Relaxed structures from a DFT study of Ni on B's site in BN (P63/mmc)

They can include metastable forms and reference structures, such as a clean host or a free molecule. Learned potentials proposed many of the starting structures, and made any amorphous part.

A periodic cell (B47N48Ni, net moment 1 μB), relaxed in DD-RSH-CAM with forces of up to 0.13 eV/Å left:
96
Lattice="3.7508 -6.4965 6.5286 -7.5016 0 6.5286 -5.001 -8.662 0" pbc="T T T"
N -2.512 -1.452 1.545
B -1.247 -0.78 1.548
B -3.699 -9.414 1.593
B -2.484 -7.251 1.634
B -1.272 -5.065 1.621
B -3.778 -5.027 1.636
N -3.753 -3.579 1.557
N -1.256 -3.615 1.592
B -2.506 -2.893 1.564
B -0.001 -2.902 1.58
N 0.011 -1.463 1.56
N -6.41 -8.024 1.712
N -3.644 -8.034 1.716
N -2.518 -5.781 1.654
N -5.036 -5.635 1.743
Ni -5 -7.227 2.683
B -3.749 -12.271 4.901
N -2.5 -11.55 4.9
N -5.002 -11.548 4.907
B -7.509 -10.108 4.917
B -5.001 -10.11 4.936
B -2.494 -10.111 4.916
N -8.753 -9.383 4.903
N -6.253 -9.385 4.942
N -3.749 -9.386 4.947
N -1.249 -9.384 4.898
B -8.761 -7.941 4.923
B -1.244 -7.943 4.907
N -7.504 -7.218 4.947
N -5.002 -7.217 4.908
N -2.498 -7.219 4.945
N 0.002 -7.218 4.889
B -7.507 -5.771 4.941
B -2.496 -5.773 4.933
B 0.001 -5.775 4.893
N -3.749 -5.051 4.95
N -1.25 -5.052 4.906
N 1.25 -5.052 4.896
B -6.253 -3.603 4.915
B -3.753 -3.604 4.916
B -1.251 -3.608 4.904
N -5.002 -2.886 4.903
N -2.502 -2.886 4.905
B -5.005 -1.442 4.898
B -6.272 -7.951 4.967
B -3.73 -7.953 4.963
B -5.002 -5.749 4.966
N -6.254 -5.05 4.952
B -3.808 -13.673 8.092
N -6.255 -12.267 8.13
N -3.765 -12.243 8.102
B -7.502 -11.551 8.134
B -5.01 -11.533 8.116
B -2.502 -11.486 8.136
N -9.969 -10.151 8.074
N -7.492 -10.113 8.125
N -5.005 -10.091 8.122
N -2.523 -10.05 8.075
B -8.738 -9.395 8.101
B -6.252 -9.38 8.131
B -3.763 -9.353 8.106
B -1.257 -9.362 8.091
N -8.717 -7.952 8.096
N -6.242 -7.938 8.131
N -3.759 -7.917 8.127
N -1.254 -7.92 8.109
B -7.492 -7.221 8.125
B -5.005 -7.207 8.145
B -2.505 -7.207 8.13
B -0.008 -7.21 8.093
N -7.51 -5.778 8.145
N -5.01 -5.771 8.147
N -2.513 -5.77 8.144
N -0.029 -5.763 8.095
B -6.263 -5.057 8.144
B -3.758 -5.054 8.149
B -1.274 -5.043 8.128
N -6.253 -3.622 8.127
N -3.746 -3.622 8.136
B -4.992 -2.911 8.11
B -7.505 -14.436 11.433
N -8.752 -13.715 11.415
N -6.253 -13.715 11.433
B -8.75 -12.274 11.431
B -6.254 -12.272 11.434
N -7.501 -11.55 11.421
N -5.001 -11.549 11.437
B -7.5 -10.108 11.418
B -5.001 -10.105 11.422
N -6.25 -9.384 11.409
N -3.751 -9.383 11.421
B -6.249 -7.941 11.41
B -3.75 -7.939 11.418
N -5 -7.217 11.415
N -2.501 -7.218 11.419
B -4.998 -5.773 11.417

A periodic cell (B47N48Ni, charge +2, net moment 1 μB), relaxed in DD-RSH-CAM with forces of up to 0.11 eV/Å left:
96
Lattice="3.7508 -6.4965 6.5286 -7.5016 0 6.5286 -5.001 -8.662 0" pbc="T T T"
N -3.632 -8.01 1.537
B -3.738 -9.429 1.683
B -2.457 -7.208 1.693
N -2.488 -5.771 1.711
B -3.72 -5.027 1.696
B -1.238 -5.05 1.688
N -3.749 -3.594 1.71
N -1.246 -3.612 1.685
B -2.494 -2.891 1.7
B 0.004 -2.9 1.681
N -2.512 -1.455 1.703
N 0.003 -1.458 1.697
B -1.257 -0.76 1.681
B -3.755 -12.269 4.84
N -2.501 -11.546 4.826
N 1.247 -5.053 4.829
N -5.001 -11.55 4.88
B -7.5 -10.108 4.89
B -4.999 -10.106 4.885
B -2.501 -10.098 4.861
N -8.749 -9.385 4.876
N -6.25 -9.385 4.889
N -3.751 -9.381 4.882
N -1.251 -9.382 4.877
B -8.744 -7.944 4.856
B -6.249 -7.941 4.891
B -3.752 -7.938 4.897
B -1.253 -7.939 4.889
N -7.499 -7.22 4.875
N -5.001 -7.217 4.905
N -2.502 -7.218 4.897
N -0.002 -7.219 4.881
B -7.502 -5.775 4.877
B -5.003 -5.773 4.9
B -2.504 -5.775 4.901
B -0.007 -5.779 4.868
N -6.253 -5.052 4.887
N -3.752 -5.053 4.902
N -1.252 -5.054 4.896
B -6.251 -3.608 4.883
B -3.749 -3.611 4.899
B -1.251 -3.611 4.894
N -4.998 -2.888 4.888
N -2.499 -2.888 4.901
B -4.994 -1.449 4.862
Ni -1.236 -13.718 7.01
N -2.613 -14.502 8.04
N -1.251 -12.136 8.046
B -3.79 -13.704 8.2
N -6.256 -12.271 8.184
N -3.764 -12.265 8.22
B -7.501 -11.55 8.177
B -5.011 -11.542 8.2
B -2.534 -11.519 8.208
N -9.985 -10.126 8.21
N -7.497 -10.108 8.181
N -5.004 -10.102 8.185
N -2.512 -10.085 8.218
B -8.741 -9.39 8.201
B -6.249 -9.383 8.178
B -3.76 -9.371 8.193
B -1.254 -9.375 8.218
N -8.727 -7.945 8.216
N -6.244 -7.942 8.173
N -3.754 -7.934 8.177
N -1.256 -7.937 8.202
B -7.484 -7.217 8.192
B -4.999 -7.215 8.168
B -2.505 -7.217 8.183
B -0.009 -7.221 8.213
N -7.495 -5.776 8.189
N -5.001 -5.774 8.168
N -2.508 -5.775 8.181
N -0.023 -5.777 8.211
B -6.249 -5.053 8.175
B -3.753 -5.056 8.163
B -1.264 -5.051 8.19
N -6.246 -3.614 8.185
N -3.745 -3.615 8.176
B -4.995 -2.903 8.186
B -7.474 -14.452 11.323
N -6.246 -13.715 11.349
B -8.751 -12.24 11.326
B -5.028 -5.79 11.329
N -8.751 -13.715 11.397
B -6.246 -12.267 11.361
N -7.5 -11.546 11.351
N -5 -11.549 11.395
B -7.501 -10.098 11.387
B -5.002 -10.105 11.4
N -6.252 -9.382 11.401
N -3.75 -9.384 11.399
B -6.257 -7.944 11.388
B -3.75 -7.947 11.364
N -5.001 -7.22 11.353
N -2.497 -7.221 11.352

A periodic cell (B47N48Ni, charge +2, net moment 1 μB), relaxed in DD-RSH-CAM:
96
Lattice="3.7508 -6.4965 6.5286 -7.5016 0 6.5286 -5.001 -8.662 0" pbc="T T T"
N -3.61 -8.019 1.491
B -3.726 -9.453 1.703
B -2.426 -7.207 1.722
B -1.229 -5.051 1.726
B -3.705 -5.012 1.731
N -3.744 -3.593 1.716
N -1.246 -3.613 1.713
B -2.489 -2.894 1.71
B 0.007 -2.906 1.715
N -2.508 -1.456 1.698
N 0.002 -1.452 1.736
B -1.264 -0.78 1.704
N -2.491 -5.775 1.757
B -3.759 -12.267 4.839
N -2.502 -11.546 4.826
N 1.247 -5.053 4.835
N -5 -11.549 4.885
B -7.498 -10.108 4.898
B -5.001 -10.105 4.888
B -2.502 -10.096 4.859
N -8.75 -9.385 4.876
N -6.249 -9.383 4.885
N -3.75 -9.382 4.874
N -1.25 -9.383 4.875
B -8.742 -7.945 4.858
B -6.248 -7.941 4.889
B -3.751 -7.938 4.891
B -1.253 -7.939 4.888
N -7.499 -7.219 4.87
N -5 -7.217 4.871
N -2.501 -7.218 4.888
N -0.001 -7.219 4.883
B -7.5 -5.775 4.879
B -5.001 -5.774 4.894
B -2.502 -5.774 4.902
B -0.01 -5.778 4.871
N -6.251 -5.052 4.882
N -3.751 -5.053 4.894
N -1.251 -5.053 4.899
B -6.25 -3.609 4.885
B -3.748 -3.61 4.905
B -1.252 -3.61 4.902
N -4.999 -2.888 4.888
N -2.499 -2.887 4.908
B -4.992 -1.451 4.862
Ni -1.226 -13.706 6.936
N -2.604 -14.493 8.017
N -1.251 -12.119 8.024
B -3.819 -13.698 8.217
N -6.258 -12.272 8.184
B -7.504 -11.552 8.169
B -5.022 -11.539 8.215
B -2.551 -11.499 8.23
N -9.985 -10.132 8.212
N -7.498 -10.11 8.175
N -5.005 -10.104 8.186
N -2.516 -10.081 8.214
B -8.733 -9.396 8.199
B -6.251 -9.382 8.171
B -3.771 -9.364 8.184
B -1.254 -9.37 8.215
N -8.72 -7.946 8.225
N -6.243 -7.943 8.164
N -3.757 -7.932 8.162
N -1.255 -7.937 8.191
B -7.474 -7.216 8.195
B -5.002 -7.213 8.156
B -2.511 -7.214 8.168
B -0.014 -7.223 8.203
N -7.497 -5.777 8.206
N -5.007 -5.774 8.162
N -2.513 -5.775 8.167
N -0.028 -5.774 8.202
B -6.25 -5.055 8.181
B -3.759 -5.058 8.153
B -1.278 -5.048 8.179
N -6.249 -3.614 8.199
N -3.747 -3.618 8.169
B -4.992 -2.913 8.186
N -3.762 -12.268 8.251
B -7.472 -14.456 11.303
N -6.248 -13.716 11.35
B -8.753 -12.238 11.306
B -5.033 -5.793 11.311
N -8.754 -13.717 11.386
B -6.244 -12.267 11.356
N -7.501 -11.548 11.351
N -5.001 -11.549 11.399
B -7.502 -10.097 11.384
B -5.002 -10.105 11.4
N -6.253 -9.383 11.403
N -3.751 -9.384 11.401
B -6.26 -7.945 11.387
B -3.751 -7.949 11.357
N -5.003 -7.221 11.355
N -2.498 -7.222 11.35

A periodic cell (B47N48Ni, charge +1), relaxed in HSE06 with forces of up to 0.11 eV/Å left:
96
Lattice="3.7508 -6.4965 6.5286 -7.5016 0 6.5286 -5.001 -8.662 0" pbc="T T T"
N -6.34 -7.989 1.522
N -3.655 -7.997 1.487
N -5.004 -5.67 1.508
B -3.743 -9.421 1.646
B -2.466 -7.207 1.647
N -2.492 -5.772 1.668
B -1.238 -5.051 1.673
B -3.727 -5.037 1.662
N -3.748 -3.602 1.704
N -1.248 -3.611 1.681
B -2.495 -2.89 1.701
B 0.004 -2.899 1.671
N 0.002 -1.454 1.666
N -2.505 -1.45 1.705
B -1.251 -0.75 1.664
B -3.757 -12.268 4.86
N -5 -11.55 4.889
N -2.501 -11.548 4.851
B -7.498 -10.108 4.903
B -5.001 -10.104 4.892
B -2.502 -10.098 4.873
N -8.75 -9.385 4.892
N -6.25 -9.384 4.897
N -3.75 -9.383 4.885
N -1.25 -9.383 4.885
B -8.743 -7.944 4.875
B -6.248 -7.94 4.895
B -3.753 -7.938 4.897
B -1.253 -7.939 4.894
N -7.499 -7.219 4.885
N -5 -7.218 4.902
N -2.501 -7.218 4.897
N -0.001 -7.218 4.889
B -7.499 -5.775 4.887
B -5 -5.777 4.901
B -2.502 -5.775 4.904
B -0.008 -5.777 4.881
N -6.251 -5.053 4.894
N -3.751 -5.053 4.905
N -1.251 -5.054 4.9
N 1.249 -5.053 4.856
B -6.25 -3.611 4.893
B -3.749 -3.611 4.908
B -1.251 -3.61 4.902
N -5 -2.889 4.899
N -2.499 -2.888 4.911
B -4.994 -1.45 4.882
Ni -1.259 -13.714 7.137
B -3.782 -13.7 8.178
N -6.257 -12.27 8.179
N -3.764 -12.264 8.181
B -7.504 -11.549 8.175
B -5.016 -11.54 8.181
B -2.53 -11.527 8.176
N -9.993 -10.119 8.205
N -7.502 -10.106 8.178
N -5.005 -10.101 8.177
N -2.508 -10.093 8.211
B -8.745 -9.388 8.192
B -6.253 -9.381 8.174
B -3.76 -9.374 8.188
B -1.252 -9.379 8.215
N -8.737 -7.942 8.204
N -6.247 -7.939 8.174
N -3.751 -7.936 8.177
N -1.25 -7.941 8.205
B -7.488 -7.216 8.187
B -4.999 -7.217 8.169
B -2.5 -7.219 8.185
B -0.005 -7.219 8.215
N -7.497 -5.775 8.185
N -5 -5.775 8.171
N -2.504 -5.777 8.182
N -0.014 -5.775 8.211
B -6.247 -5.056 8.176
B -3.751 -5.056 8.168
B -1.262 -5.05 8.189
N -6.249 -3.614 8.185
N -3.75 -3.615 8.18
B -4.997 -2.9 8.187
B -7.479 -14.45 11.368
N -6.248 -13.715 11.38
B -6.246 -12.269 11.383
B -8.752 -12.246 11.366
N -7.5 -11.547 11.379
N -5.001 -11.549 11.408
B -7.502 -10.099 11.401
B -5.002 -10.106 11.41
N -6.252 -9.383 11.412
N -3.751 -9.384 11.413
B -6.258 -7.943 11.403
B -3.75 -7.947 11.387
N -5.002 -7.22 11.382
N -2.498 -7.221 11.383
B -5.023 -5.788 11.368
N -8.751 -13.715 11.451

A periodic cell (B47N48Ni, charge -2, net moment 1 μB), relaxed in HSE06 with forces of up to 0.17 eV/Å left:
96
Lattice="3.7508 -6.4965 6.5286 -7.5016 0 6.5286 -5.001 -8.662 0" pbc="T T T"
B -1.268 -0.698 1.543
N -3.742 -3.583 1.587
N -1.251 -3.613 1.62
B -2.503 -2.881 1.599
B -0.004 -2.873 1.622
N -2.515 -1.455 1.576
N 0.005 -1.445 1.637
B -1.267 -5.063 1.667
B -3.776 -5.035 1.728
B -3.72 -9.377 1.76
B -2.505 -7.255 1.823
N -2.501 -5.779 1.768
N -5.009 -5.643 1.821
N -3.636 -8.026 2.078
Ni -5.264 -7.279 2.801
B -6.235 -7.957 4.636
B -8.746 -7.933 4.848
N -7.508 -7.212 4.795
B -3.748 -12.273 4.915
N -4.998 -11.557 4.909
N -2.499 -11.549 4.912
B -7.494 -10.106 4.868
B -5.006 -10.112 4.894
B -2.503 -10.106 4.914
N -8.752 -9.382 4.853
N -6.25 -9.409 4.859
N -3.75 -9.386 4.917
N -1.25 -9.382 4.901
B -3.735 -7.944 4.873
B -1.245 -7.938 4.908
N -4.985 -7.209 4.869
N -2.489 -7.216 4.93
N 0.006 -7.217 4.897
B -7.504 -5.78 4.856
B -4.992 -5.764 4.855
B -2.497 -5.773 4.908
B 0.005 -5.773 4.905
N -1.245 -5.054 4.909
N 1.253 -5.052 4.902
N -6.252 -5.048 4.879
N -3.742 -5.045 4.911
B -6.251 -3.609 4.884
B -3.748 -3.606 4.894
B -1.248 -3.611 4.903
N -5.001 -2.885 4.886
N -2.498 -2.89 4.899
B -4.998 -1.439 4.882
N -2.584 -14.479 7.902
B -3.755 -13.739 8.009
N -6.251 -12.271 8.114
N -3.753 -12.264 8.091
B -7.494 -11.553 8.117
B -4.985 -11.554 8.106
B -2.476 -11.52 8.149
N -9.978 -10.133 8.114
N -7.489 -10.112 8.118
N -4.999 -10.101 8.114
N -2.514 -10.063 8.062
B -8.743 -9.39 8.127
B -6.244 -9.386 8.113
B -3.753 -9.368 8.089
B -1.248 -9.374 8.097
N -8.725 -7.95 8.144
N -6.242 -7.941 8.121
N -3.757 -7.926 8.117
N -1.259 -7.93 8.107
B -7.497 -7.225 8.129
B -5.002 -7.213 8.124
B -2.502 -7.214 8.118
B -0.003 -7.215 8.091
N -5.008 -5.772 8.135
N -2.514 -5.774 8.133
N -0.037 -5.774 8.066
B -3.756 -5.056 8.133
B -1.262 -5.053 8.108
B -6.26 -5.048 8.146
N -6.249 -3.611 8.147
N -3.743 -3.619 8.122
B -4.992 -2.895 8.118
N -7.5 -5.779 8.159
B -7.502 -14.431 11.438
N -8.75 -13.711 11.43
N -6.252 -13.711 11.422
B -6.253 -12.27 11.431
N -7.502 -11.546 11.433
N -5.003 -11.546 11.422
B -7.503 -10.104 11.432
B -5 -10.105 11.424
N -6.25 -9.382 11.419
N -3.751 -9.381 11.418
B -6.246 -7.938 11.426
B -3.748 -7.936 11.429
N -4.998 -7.217 11.424
N -2.499 -7.214 11.423
B -8.751 -12.272 11.451
B -4.996 -5.771 11.467

A periodic cell (B47N48Ni, charge +1), relaxed in DD-RSH-CAM with forces of up to 0.20 eV/Å left:
96
Lattice="3.7508 -6.4965 6.5286 -7.5016 0 6.5286 -5.001 -8.662 0" pbc="T T T"
N -6.366 -8.005 1.535
N -3.625 -8.014 1.517
N -5.003 -5.639 1.527
B -3.736 -9.434 1.686
B -2.45 -7.207 1.689
N -2.488 -5.771 1.711
B -1.236 -5.051 1.691
B -3.72 -5.025 1.698
N -3.749 -3.592 1.709
N -1.245 -3.613 1.688
B -2.493 -2.891 1.703
B 0.005 -2.9 1.687
N -2.515 -1.454 1.708
N 0.002 -1.457 1.707
B -1.259 -0.76 1.696
B -3.757 -12.268 4.846
N -2.501 -11.546 4.832
N 1.248 -5.054 4.835
N -4.999 -11.55 4.887
B -7.497 -10.108 4.902
B -5 -10.105 4.893
B -2.503 -10.096 4.865
N -8.749 -9.385 4.887
N -6.249 -9.385 4.898
N -3.75 -9.381 4.886
N -1.251 -9.383 4.879
B -8.741 -7.945 4.867
B -6.247 -7.941 4.902
B -3.753 -7.937 4.904
B -1.254 -7.939 4.891
N -7.499 -7.219 4.886
N -5.001 -7.218 4.912
N -2.501 -7.218 4.898
N -0.001 -7.218 4.883
B -7.5 -5.776 4.888
B -5.002 -5.776 4.908
B -2.503 -5.775 4.904
B -0.01 -5.777 4.872
N -6.252 -5.052 4.896
N -3.752 -5.053 4.905
N -1.252 -5.054 4.9
B -6.25 -3.611 4.891
B -3.748 -3.611 4.907
B -1.251 -3.611 4.901
N -4.999 -2.889 4.896
N -2.498 -2.889 4.91
B -4.992 -1.451 4.872
Ni -1.251 -13.715 7.023
B -3.793 -13.701 8.21
N -6.257 -12.271 8.182
N -3.767 -12.262 8.222
B -7.5 -11.549 8.175
B -5.016 -11.54 8.198
B -2.536 -11.517 8.211
N -9.985 -10.127 8.211
N -7.498 -10.108 8.179
N -5.004 -10.101 8.183
N -2.512 -10.084 8.217
B -8.739 -9.391 8.198
B -6.25 -9.384 8.175
B -3.763 -9.37 8.19
B -1.255 -9.373 8.217
N -8.726 -7.946 8.214
N -6.247 -7.943 8.174
N -3.755 -7.933 8.176
N -1.256 -7.937 8.2
B -7.483 -7.215 8.191
B -5.003 -7.217 8.168
B -2.506 -7.216 8.182
B -0.012 -7.219 8.215
N -7.494 -5.774 8.191
N -4.999 -5.776 8.172
N -2.51 -5.775 8.181
N -0.024 -5.775 8.214
B -6.246 -5.056 8.178
B -3.754 -5.053 8.165
B -1.267 -5.049 8.189
N -6.249 -3.616 8.189
N -3.747 -3.613 8.178
B -4.996 -2.905 8.188
B -7.474 -14.453 11.331
B -8.752 -12.24 11.33
B -5.029 -5.79 11.332
N -8.751 -13.715 11.404
N -6.247 -13.716 11.36
B -6.246 -12.268 11.368
N -7.501 -11.546 11.357
N -5.002 -11.549 11.405
B -7.502 -10.097 11.39
B -5.002 -10.106 11.406
N -6.252 -9.383 11.406
N -3.751 -9.383 11.407
B -6.259 -7.944 11.391
B -3.751 -7.947 11.37
N -5.003 -7.22 11.359
N -2.497 -7.221 11.361
